First-principles data

Task: estimate the LDA result for L12 VRh3 (+0.8% biaxial strain in the (001) plane).
Answer: theoretical band gap 0.0 eV

Task: estimate the r2SCAN result for monoclinic In5BAs6 (Pm, #6) (+2% biaxial strain in the (001) plane, other dimensions held).
Answer: theoretical band gap 0.0 eV

Task: estimate the PBEsol result for tetragonal Pb4GeS5 (I4, #79) (-2.4% biaxial strain in the (001) plane, other dimensions held).
Answer: theoretical band gap 0.4 eV

Q: What does rev-vdW-DF2 give for monoclinic hafnium tin selenide Hf2Sn3Se10 (C2/m, #12) (+1.5% biaxial strain in the (001) plane, other dimensions held)?
A: The theoretical band gap is 0.0 eV.

Task: estimate the r2SCAN result for CaPdSn2 (Pnma).
Answer: theoretical band gap 0.0 eV

Task: estimate the DSH result for orthorhombic magnesium vanadium oxide MgVO3 (Cmcm, #63).
Answer: theoretical band gap 7.1 eV

Q: What does EV93 give for orthorhombic Fe-Pt-Pd-Ni compound Fe3PtPd2Ni2 (Amm2, #38) (+1% biaxial strain in the (010) plane)?
A: The theoretical band gap is 0.0 eV.

Q: What does HSE12s+SOC give for tetragonal Ir-Pt-Ni-Al compound IrPtNi2Al4 (I4mm, #107) (+1.5% uniaxial strain along [110])?
A: The theoretical band gap is 0.0 eV.

Q: What does v2-sregTM give for cubic Rh-In compound Rh7In (Fm-3m, #225)?
A: The theoretical band gap is 0.0 eV.

Task: estimate the HSE06 result for tetragonal uranium nickel phosphide UNi2P2 (I4/mmm, #139).
Answer: theoretical band gap 0.0 eV

Task: estimate the rVV10 result for trigonal Sn4TiSSe9 (P3m1, #156) (remark: doubtful: the gap is so narrow that the bands may be crossed or inverted).
Answer: theoretical band gap 0.1 eV

Task: estimate the PBEsol result for Na2H4GaO4Cl (P4/nmm).
Answer: theoretical band gap 4.1 eV

Q: What does HISS give for MgCoNi3O8 (R-3m) (+3% biaxial strain in the (11-20) plane)?
A: The theoretical band gap is 0.0 eV.

Task: estimate the MGGAC result for C11b niobium disilicide (+6.75% shear strain between [100] and [001]).
Answer: theoretical band gap 0.0 eV
When unstrained NbSi2 (phase not stated) is measured, the band gap is 0 eV (metallic, no gap).

Task: estimate the MS-PBEl result for monoclinic Cu3AgZn2Si2Se8 (C2, #5).
Answer: theoretical band gap 0.7 eV

Task: estimate the HSE06 result for monoclinic molybdenum diarsenide (MoAs2) (C2/m, #12) (+1.2% biaxial strain in the (001) plane).
Answer: theoretical band gap 0.0 eV
In the lab, unstrained MoAs2 (C2/m) shows a band gap of 0 eV (a metal, no gap).

Task: estimate the rSCAN result for orthorhombic Y-Cu-Al compound YCu3Al2 (Cmmm, #65).
Answer: theoretical band gap 0.0 eV

Task: estimate the PBEsol result for monoclinic hafnium platinum germanide Hf2PtGe (P21/m, #11) (+1.5% biaxial strain in the (001) plane, other dimensions held).
Answer: theoretical band gap 0.0 eV

Q: What does BLYP give for RuCo2NiRh2Al6 (Pmm2)?
A: The theoretical band gap is 0.0 eV.

Q: What does DD-PBE0 give for monoclinic Ag2SiSe3 (Cc, #9) (at 6 GPa)?
A: The theoretical band gap is 1.8 eV.

Q: What does LDA give for tetragonal ordered Ta0.5Nb0.5S4 (P422, #89)?
A: The theoretical band gap is 0.0 eV.

Task: estimate the LDA result for rhombohedral cadmium thioindate (CdIn2S4) (R3m, #160) (on the lattice of ZnIn2S4).
Answer: theoretical band gap 0.0 eV
Experimentally, unstrained CdIn2S4 (thiospinel, Fd-3m) has a band gap of 2.3 eV (powder, UV-vis/NIR diffuse reflectance).

Q: What does HSEsol give for tetragonal gadolinium nickel oxide GdNiO2 (P4/mmm, #123) (at 4 GPa)?
A: The theoretical band gap is 0.0 eV.

Task: estimate the HSE06+D3 result for β-InSe (P63/mmc).
Answer: theoretical band gap 1.3 eV
As measured, InSe (P63/mmc) has a band gap of 1.27 eV (300 K, optical absorption).

Task: estimate the HSE06 result for monoclinic lutetium bismuth molybdenum nitride LuBi3Mo4N12 (C2, #5).
Answer: theoretical band gap 1.8 eV

Task: estimate the HSE12 result for trigonal lead magnesium zinc telluride PbMgZn2Te4 (P3m1, #156).
Answer: theoretical band gap 1.8 eV

Task: estimate the GW (G0W0@PBEsol) result for hexagonal aluminium diboride (AlB2) (P6/mmm, #191).
Answer: theoretical band gap 0.0 eV

Q: What does HSE06+D3 give for rhombohedral ordered Hf0.75Zr0.25S2 (R-3m, #166)?
A: The theoretical band gap is 1.8 eV.

Task: estimate the PBEsol result for orthorhombic Nb3SbC (Cmcm, #63).
Answer: theoretical band gap 0.0 eV

Task: estimate the r2SCAN result for tetragonal titanium zinc platinum phosphide TiZnPt10P2 (I4/mmm, #139).
Answer: theoretical band gap 0.0 eV

Q: What does PBEsol give for monoclinic AuInGeSe2S2 (C2, #5) (-0.8% uniaxial strain along [100])?
A: The theoretical band gap is 0.6 eV.

Q: What does HSE06 give for hexagonal lead monotelluride (PbTe) (P63/mmc, #194)?
A: The theoretical band gap is 0.4 eV.
In experiments on PbTe (phase not stated), the band gap is 0.3 eV (300 K, direct, at L point).